Q: What does DD-r²SCANH with spin-orbit coupling give for rhombohedral cesium lead fluoride?
A: The computed VBM–CBM gap is 5.5 eV.

Task: estimate the r²SCAN result for monazite-type BiPO4 (space group P21/c) (remark: without LO-TO splitting).
Answer: ω_max(Γ) 1068 cm⁻¹
As measured, it has a highest zone-centre phonon of 1076 cm⁻¹ (FTIR of powder).

Q: What does r²SCAN+rVV10 give for Li2AgGe (space group R-3m)?
A: The ΔHf is -0.3 eV/atom.

Q: What does GGA-PBEsol give for CaScIr5P2 (space group P4/mmm)?
A: The ΔHf is -0.9 eV/atom.

Task: estimate the GGA-PBE result for USi3 (uranium trisilicide) (space group Pm-3m).
Answer: calculated density 8.21 g/cm^3, energy above the convex hull of competing phases -128 meV per atom, cohesive energy (E_coh) 5.37 eV/atom and DOS at the Fermi level 0.81 per eV per atom
Experiment gives USi3 (Pm-3m) a density of 8.15 g/cm³ (L12 type, X-ray).

Task: estimate the GGA-PBEsol result for TaNb2C3 (space group P63/mmc).
Answer: computed VBM–CBM gap 0.0 eV

Q: What does r²SCAN+rVV10 give for Na2Li3Hg2Bi5 (space group P3m1)?
A: The calculated density is 8.17 g/cm^3, the energy above the convex hull of competing phases is 68 meV per atom, the cohesive energy (E_coh) is 2.05 eV/atom and the DOS at the Fermi level is 0.15 per eV per atom.

Q: What does r²SCAN+rVV10 give for LaBr4O2(ClO2) (space group P-1)?
A: The lowest zone-center optical phonon frequency is 12 cm⁻¹ and the max. Gamma-point phonon frequency (incl. LO/TO splitting) is 839 cm⁻¹.